| Crystal | Space group | Case | Method | Remark | Work function [eV] | lab value |
|---|---|---|---|---|---|---|
| CoCuGe2 | Pmn2_1 | (100) slab, 5.2 Å thick | vdW-DF2 | - | 4.40 | - |
| WVS4 | Pmmn | free-standing 2D crystal, 1-layer | LDA | - | 5.93 | - |
| β-tin Si | I41/amd | (001) surface, 5.3 Å film | r2SCAN | - | 4.00 | Si (Fd-3m): work function = 4.8 eV (single crystal, (001) face, clean 2x1 reconstructed surface, doping below 1e18 cm-3, photoemission yield spectroscopy) |
| MnFe2 | P-3m1 | (0001) slab, 4.8 Å thick | PBE | - | 3.90 | - |
| Au2In3Sn | R3m | (11-20) slab, 4.6 Å thick | PBEsol | - | 4.29 | - |
| ZrGa2-type TiAl2 | - | (010) slab, 12.1 Å thick | r2SCAN | - | 4.32 | - |
| Li4MgHg2Ge | R3m | (11-20) slab, 6.8 Å thick | PBEsol | - | 3.81 | - |
| WC-type VC | - | (11-20) slab, 9.8 Å thick | r2SCAN | doubtful | 4.22 | VC (Fm-3m): work function = 3.85 eV (298 K) |
| CuSe | F-43m | (110) slab, 3.8 Å thick | PBE+D4 | - | 5.80 | - |
| trigonal Te | P3_221 | (0001) slab, 15.9 Å thick | PBE | - | 4.44 | Te (P3121): work function = 4.95 eV |
| TaWMoS6 | - | P dopant on a S site (next to 1 Ta and 2 W) in a sheet, substitution level 1/30 | r2SCAN | - | 5.94 | - |
| RuNiAl2 | P4/mmm | (110) slab, 6.3 Å thick | PBEsol | - | 4.86 | - |
| TiNbN2 | P-6m2 | (11-20) surface, 5.9 Å film | PW91 | - | 3.38 | - |
| VTaO4 | Cmmm | (100) surface, 6.6 Å film | LDA | - | 4.75 | - |
| NbPt2 | Immm | (010) slab, 9.9 Å thick | PBEsol | - | 4.44 | - |
| TaWSi4 | C2/m | (100) slab, 4.0 Å thick | PBEsol | - | 4.43 | - |